## CdZnGe2O6 (#15)
DFT (PBEsol) results
theoretical Eg^dir: 2.217 eV

## LiO (P-6m2)
DFT (PBEsol) results
theoretical Eg^dir: 2.309 eV
expt.: LiO (P63/mmc): optical gap = 3.0 eV (powder, 295 K, UV/Vis diffuse reflectance)

## HfTiNiSi2(1 0 0) surface (#119), thickness t = 3.8 Å
HSE06 hybrid DFT results
theoretical Eg^dir: 0.282 eV

## Ba2OHI, (100) film, ≈12-Å-thick layer with the outermost Ba substituted by Pb, indices in the ordered crystal's lattice basis
sX-LDA results
theoretical Eg^dir: 2.610 eV

## In3GaNAs3(0 1 0) surface (#8), thickness t = 8.1 Å
HSE06 hybrid DFT results
theoretical Eg^dir: 1.368 eV

## SrSn2Te3(0 1 0) surface (#12), thickness t = 20.5 Å
HISS results
theoretical Eg^dir: 0.441 eV

## CaAg2Se2 (P-3m1)
HSE06 hybrid DFT results
theoretical Eg^dir: 1.504 eV

## TlCdBr3 (#62)
HSE06 hybrid DFT results
theoretical Eg^dir: 3.858 eV

## ordered Rb0.5Li0.5Br(1 0 0) surface (#71), thickness t = 6.4 Å
DFT (PBEsol) results
theoretical Eg^dir: 3.803 eV

## Hf3Zr2S5Se5 (#8), sheet, 2-layer
sX-LDA results
theoretical Eg^dir: 1.062 eV

## GeAs2Te4 (#166), sheet, 1-layer slab
HSE06 hybrid DFT results
theoretical Eg^dir: 0.836 eV
mh* (harmonic average over directions): 0.242 mₑ

## SrMoO4(1 0 0) surface (#63), thickness t = 11.4 Å
HSE12 results
theoretical Eg^dir: 6.181 eV

## KCNS, (010) film, roughly 13 angstroms thick
DFT (PBEsol) results
theoretical Eg^dir: 4.149 eV

## ordered ZnS0.8Se0.2 (#119)
r2SCAN meta-GGA results
theoretical Eg^dir: 2.442 eV

## Rb2O(11-20) surface (#166), thickness t = 4.2 Å
HSE06 hybrid DFT results
remark: doubtful: the cells may differ in a second way, such as a distortion that only some of them made, so their differences needn't come from the stated change
theoretical Eg^dir: 1.117 eV

## CdClI (P21/m), sheet, 2 layers
HISS results
theoretical Eg^dir: 4.203 eV